Task: estimate the AM05 result for F substituting for O (site 7 of 8) in CaLa3Ti4O12 in Pm (1 in 24).
Answer: density of states within about 0.4 eV of the Fermi energy 0.422 states/eV per atom

Q: What does HSE06 hybrid DFT give for Ca2Cu4GaSi3 in P-4m2?
A: The density of states within about 0.4 eV of the Fermi energy is 0.338 states/eV per atom.

Task: estimate the HISS result for the (101) facet of hafnium tungsten silicide (Hf2WSi2) in P4/mbm (13.0 Å slab).
Answer: calculated band gap 0.0 eV

Task: estimate the DFT (PBEsol) result for francium scandium silver chloride (Fr2ScAgCl6) in Fm-3m.
Answer: average ε∞ 3.725, isotropically averaged refractive index n(λ → ∞) 1.930 and optical anisotropy Δn (ne − no) 0.000

Task: estimate the vdW-DF3-opt1 result for the (001) surface of Ba2Si in Pnma (14.9 Å film).
Answer: electron affinity (EA) 2.3 eV

Q: What does DFT (PBEsol) give for a chlorine-for-bromine substitution in hexagonal lanthanum bromide in P6_3/m (1 in every 18 substituted)?
A: The energy of substitution is -0.4 eV.

Q: What does MACE-MPA-0 (machine-learned potential) give for InGa2BAs4 in Cm?
A: The lowest ω_opt(Γ) (< 0 if imaginary) is 60.51 cm-1.

Task: estimate the MACE-MPA-0+D3(BJ) (machine-learned potential) result for yttrium scandium rhodium telluride (YScRh2Te2) in P-4m2.
Answer: mixing energy relative to ScRhTe and YRhTe in the F-43m structure 7.916 meV atom⁻¹

Q: What does mBEEF give for a neutral carbon monovacancy (site 4 of 4) in hafnium titanium carbide (HfTi5C3) in C2/m (36-atom simulation cell)?
A: The density of states within about 0.4 eV of the Fermi energy is 0.692 states/eV per atom.

Q: What does DFT (PBEsol) give for Hf substituting for Zr (site 2 of 3) in Zr3TiSb2As2 in P3m1 (1 in 12)?
A: The density of states within about 0.4 eV of the Fermi energy is 0.358 states/eV per atom.

Q: What does r2SCAN meta-GGA give for indium manganese zirconium selenide (In2MnZr2Se6) in C2/m (remark: doubtful: the gap is so narrow that the bands may be inverted)?
A: The CBM effective mass is 0.62 m_0.

Task: estimate the rVV10 result for a two-dimensional crystal of KSnFBr2 in P2_1/m (number of layers: 2).
Answer: cleavage energy 0.3 J/m2

Task: estimate the WC result for BaHSI in P6_3mc.
Answer: calculated max. energy gap near EF 3.995 eV and calculated HOMO-LUMO gap 3.995 eV

Task: estimate the r2SCAN meta-GGA result for Zr substituting for Nb (site 1 of 2) in Hf4Nb2TiC7 in Imm2 (1 in 4).
Answer: density of states within about 0.4 eV of the Fermi energy 0.205 states/eV per atom

Task: estimate the DFT-LDA result for a germanium-for-carbon substitution (next to 3 Si and 1 Ti) in NbTi2Si2C5 in P3m1 (1 in every 15 substituted).
Answer: density of states within about 0.4 eV of the Fermi energy 0.318 states/eV per atom

Q: What does SevenNet-l3i5 (machine-learned potential) give for a neutral K vacancy in KAgO2 in Pmmm (32-atom cell, from the pure elements)?
A: The defect formation enthalpy ΔHf is 2.7 eV.

Task: estimate the DFT (PBEsol) result for CsAuSe2S(001) surface in C2/c (3.5 Å slab).
Answer: ionisation energy 4.9 eV

Q: What does PET-OMat-S (machine-learned potential) give for the Ni-Cu-Zn compound NiCu2Zn3 in P-3m1?
A: The cell volume per atom is 13 Å^3/atom.

Task: estimate the r2SCAN meta-GGA result for the (11-20) facet of scandium palladium silicide (ScPdSi) in P-6m2 (10.6 Å slab).
Answer: calculated band gap 0.0 eV
Measurements on bulk ScPdSi (Pnma) find a band gap of 0 eV (a metal, no gap).

Q: What does BEEF-vdW give for the Y-Ni-Al-Ga compound Y4Ni2AlGa in P4/mmm?
A: The density of states within about 0.4 eV of the Fermi energy is 0.656 states/eV per atom.

Task: estimate the HSEsol result for the (110) surface of NiAuSn6 in C2/m (9.9 Å film).
Answer: work function Φ 4.4 eV

Q: What does r2SCAN meta-GGA give for a tin-for-indium substitution in In-Al-Bi compound InAlBi2 in I-42d (1 in every 8 substituted)?
A: The a-axis length is 6.597 angstrom, the unit cell dimension c is 13.06 angstrom, the average distance from the dopant site to its 4 nearest neighbors is 2.972 angstrom and the relative variation of the volume per atom is 0.819 %.

Q: What does vdW-DF2 give for a sheet of YbOBr in P4/nmm (3 layers) (remark: 4f levels left out)?
A: The calculated minimum direct band gap is 4.107 eV.

Q: What does r2SCAN+rVV10 give for the (10-10) facet of Sr-Ni compound Sr2Ni3 in P-3m1 (14.0 Å slab)?
A: The density of states within about 0.2 eV of the Fermi energy is 1.021 states/eV per atom.

Q: What does HSE06 hybrid DFT give for a sodium-for-germanium substitution (site 1 of 3) in CaGe2O5 in P-1 (1 in every 8 substituted)?
A: The calculated max. energy gap near EF is 2.403 eV, the calculated HOMO-LUMO gap is 2.403 eV and the total magnetization of the cell is 3 Bohr magnetons.

Q: What does DFT-LDA give for a neutral Sc-on-Ag antisite in ScAgZn2 in Fm-3m (32-atom cell, from the pure elements) (remark: doubtful: it includes the strain energy of another functional's geometry)?
A: The defect formation enthalpy ΔHf is 0.0 eV.

Task: estimate the HSE06+D3 result for a two-dimensional crystal of Sn2SSe3 in Pmn2_1 (number of layers: 2).
Answer: ⟨dNN⟩ 2.635 angstrom, thickness d from the bottommost to the topmost atom 9.548 angstrom and average spacing between adjacent layers 6.384 angstrom

Task: estimate the r2SCAN+SOC result for a neutral Sn vacancy in RaB2SnO6 in R-3 (40-atom cell).
Answer: total magnetization of the cell 3.975 Bohr magnetons, largest on-site spin moment 0.436 Bohr magnetons and maximum on-site orbital magnetic moment (absolute value) 0.012 Bohr magnetons

Q: What does r2SCAN meta-GGA give for a neutral zinc-on-copper antisite (14-fold site) in Cu-Zn-Al compound Cu3ZnAl2 in Imma (24-atom simulation cell)?
A: The density of states within about 0.4 eV of the Fermi energy is 0.192 states/eV per atom.

Task: estimate the DFT (PBEsol) result for palladium zinc boride (Pd6Zn2B) in Fm-3m (remark: without LO-TO splitting).
Answer: highest optical phonon frequency at Γ 615 cm-1

Task: estimate the r2SCAN meta-GGA result for the (100) facet of Ti-Co-Cu compound Ti2Co2Cu in P4/mbm (13.3 Å slab).
Answer: surface energy σ 2.4 J/m2

Q: What does r2SCAN meta-GGA give for Co substituting for Au in NbAu2 in P6/mmm (1 in 18) (remark: doubtful)?
A: The energy of substitution is 0.5 eV.